Simulation summary

Task: estimate the rSCAN result for rhombohedral ordered Sc0.5Al0.5N in R-3m.
Answer: atomic volume 9.8 Å3/atom

Q: What does DFT-PBE give for Co2SiGe in Pmc21 (-1.6% uniaxial strain along [100])?
A: The cell parameter a is 2.996 Å, the unit cell dimension b is 6.111 Å, the unit-cell edge length c is 5.403 Å, the mass density is 7.338 g/cc, the average nearest-neighbor distance ⟨dNN⟩ is 2.309 Å and the shortest Ge–neighbor distance in the first coordination shell is 2.334 Å.

Task: estimate the HSE06@PBE result for defect chalcopyrite ZnIn2Te4 (ε_biax = -1% in the (001) plane).
Answer: computed bandgap 1.59 eV
Experiment gives unstrained ZnIn2Te4 (I-4) a band gap of 1.4 eV (roughly, a direct gap, at an unstated temperature, by optical absorption).

Task: estimate the r2SCAN+rVV10 result for rhombohedral Al4HfZrC5 in R3m (ε_biax = -2% in the (0001) plane).
Answer: D(E) averaged from about 0.4 eV below to about 0.4 eV above EF 0.148 states/eV per atom

Task: estimate the DFT (LDA) result for trigonal PbSbAsO6 in P312 (ε_biax = -1.2% in the (0001) plane).
Answer: strain energy 3.972 meV/atom and average in-plane stress (σxx + σyy)/2 (tensile > 0) -3.810 GPa

Task: estimate the GW (G₀W₀@PBE) result for zinc-blende AlAs in F-43m (-1.5% biaxial strain in the (001) plane).
Answer: computed lowest direct bandgap 2.547 eV
Experimentally, unstrained AlAs (F-43m) has a smallest direct gap of 2.9 eV (300 K).

Q: What does DFT-PBE give for rhombohedral Ag2Li3Cl4Br in R3m?
A: The atomic volume is 24.2 Å3/atom.

Q: What does DFT-PBEsol give for trigonal SrCd2As2 in P-3m1 (ε_biax = +2.4% in the (0001) plane)?
A: The atomic volume is 25.8 Å3/atom.

Task: estimate the DFT-PBEsol result for delta′-NbN in P63/mmc (-1% biaxial strain in the (0001) plane).
Answer: lowest zone-centre optic mode frequency (negative when imaginary) 185.3 cm⁻¹

Q: What does PET-OMAD-S (machine-learned potential) give for rhombohedral LiAlPBr in R3m?
A: The c11 is 34.02 GPa, the c12 is 45.88 GPa, the c13 is 8.73 GPa, the c33 is 29.27 GPa and the c44 is 2.12 GPa.

Q: What does DFT-PBEsol give for V3Mn3Sn2 in Pm (-1% uniaxial strain along [010])?
A: The D(E) averaged from about 0.2 eV below to about 0.2 eV above EF is 0.796 states/eV per atom, the spin polarisation in the vicinity of the Fermi level is 5.65 %, the maximum atom-resolved spin moment is 1.620 μB, the strain energy is 0.819 meV/atom and the σ (uniaxial, tension positive) is -1.924 GPa.

Q: What does PBE+D3 give for wurtzite MgTe (remark: without LO-TO splitting)?
A: The ω_max(Γ) is 264 cm⁻¹.

Q: What does DFT (LDA) give for trigonal NbMoSe2Te2 in P3m1 (remark: doubtful: it includes the strain energy of another functional's geometry)?
A: The ΔEf is -0.58 eV per atom.

Q: What does DFT (LDA) give for orthorhombic Co4Ni3Cu in Pmmm (uniaxial strain ∥ [010]: +3%)?
A: The magnetic moment is 1.04 μB/atom.

Q: What does CHGNet 0.3.0 (machine-learned potential) give for β-Si3N4 (ε_biax = -1% in the (0001) plane)?
A: The atomic volume is 10.5 Å3/atom.
In experiments on unstrained Si3N4 (P63/m), the volume is 10.39 Å³/atom (200 K, diffraction).

Q: What does DFT (LDA) give for WO2Cl in P4/mmm (+1.6% biaxial strain in the (001) plane)?
A: The atomic volume is 17.2 Å3/atom.

Q: What does EAM (force field) give for L12 Au3Ni in Pm-3m?
A: The compression modulus is 164 GPa.

Task: estimate the DFT-HSE06 result for a 2D sheet of PbFI (biaxially strained in plane by -1.5%).
Answer: computed bandgap 3.25 eV

Q: What does DFT-r2SCAN give for orthorhombic YSc2In2N5 in Imm2 (+2% biaxial strain in (001), no Poisson relaxation)?
A: The computed bandgap is 1.44 eV.

Q: What does DFT (LDA) give for tetragonal AgCuSn in I4/mmm (remark: doubtful: it includes the strain energy of another functional's geometry)?
A: The ΔEf is 0.10 eV per atom.

Task: estimate the DFT-PBE result for Ag2TaNbO6 in R3.
Answer: harmonic average of the effective mass of holes over crystal directions 1.749 m0

Q: What does DFT (LDA) give for trigonal GaIn2P2As in P3m1?
A: The mass density is 5.048 g/cc, the average nearest-neighbor distance ⟨dNN⟩ is 2.446 Å, the cell parameter a is 4.073 Å, the unit-cell edge length c is 9.986 Å and the ⟨d⟩ from the In site to its 4 NNs is 2.523 Å.

Task: estimate the DFT-r2SCAN result for Pb5Cl2Br8 in P4/n.
Answer: ΔEf -1.23 eV per atom

Task: estimate the DFT-r2SCAN result for trigonal VReSTe3 in P3m1 (same cell size and shape as WReSTe3).
Answer: magnetic moment 0.19 μB/atom